First-principles data

In$_4$Ga$_2$N$_3$As$_3$ (P3m1, No. 156) / r2SCAN meta-GGA / density 6.045 g/cm3 / nearest-neighbor distance averaged over all atoms 2.213 Å / lattice parameter along the a axis 3.795 Å / c-axis length 19.07 Å / average of the 4 shortest interatomic distances from the N site 2.198 Å
Ti2NiAl3 (P3m1) / PET-OMat-S (machine-learned potential) / V/N 15.5 Å³ per atom
AgZr$_6$Sn (P$\bar{6}$m2, No. 187) / DFT (PBEsol) / DOS within ~0.2 eV of E$_F$ 1.026 states/eV per atom / G$_{VRH}$ 38.02 GPa / Young's modulus (Voigt–Reuss–Hill average) 102.2 GPa / elastic modulus C$_{11}$ 161.7 GPa / elastic modulus C$_{12}$ 96.10 GPa / elastic modulus C$_{13}$ 71.21 GPa
luzonite Cu$_3$AsS$_4$ / r2SCAN meta-GGA / computed electronic band gap 0.00 eV; vs measured: band gap 1.2 eV
CaB$_2$Te$_4$ (Cccm, No. 66) / r2SCAN meta-GGA (remark: doubtful: the gap is so narrow that the bands may be inverted) / directional harmonic mean hole mass ⟨1/m$_h$*⟩⁻¹ 0.429 m0
WAl$_5$ (R32, No. 155), uniaxial strain ε = +3.6% along [1$\bar{1}$00] / PET-MAD-S 1.6 (machine-learned potential) / V/N 15.4 Å³ per atom
ordered Hf$_{0.75}$Zr$_{0.25}$Cl$_2$ (R3m, No. 160) / rVV10 / bulk elastic modulus 42 GPa
Ca$_3$AsF$_3$ (P2$_1$/m, No. 11) / r2SCAN+D3(BJ)-ATM (remark: doubtful) / ⟨ε$_∞$⟩ 3.926 / static refractive index n(0) averaged over directions 1.981
trirutile MgBi$_2$O$_6$, -0.5% isotropic strain within the (001) plane / AM05 (remark: doubtful: the k-points may have missed a band edge, or a crossing of bands) / computed electronic band gap 0.18 eV; vs measured: unstrained MgBi2O6 (trirutile, P42/mnm): band gap 1.61 eV
WNi4 (I4/mmm) / r2SCAN meta-GGA / lowest Γ-point phonon frequency excluding acoustic modes (imaginary reported as negative) 108.5 cm^-1
ordered AlP$_{0.25}$Sb$_{0.75}$ (R3m, No. 160) / r2SCAN meta-GGA / V/N 27.1 Å³ per atom
Hf$_2$MoNi (P4/mmm, No. 123) / DFT (PBEsol) / formation enthalpy -0.26 eV atom⁻¹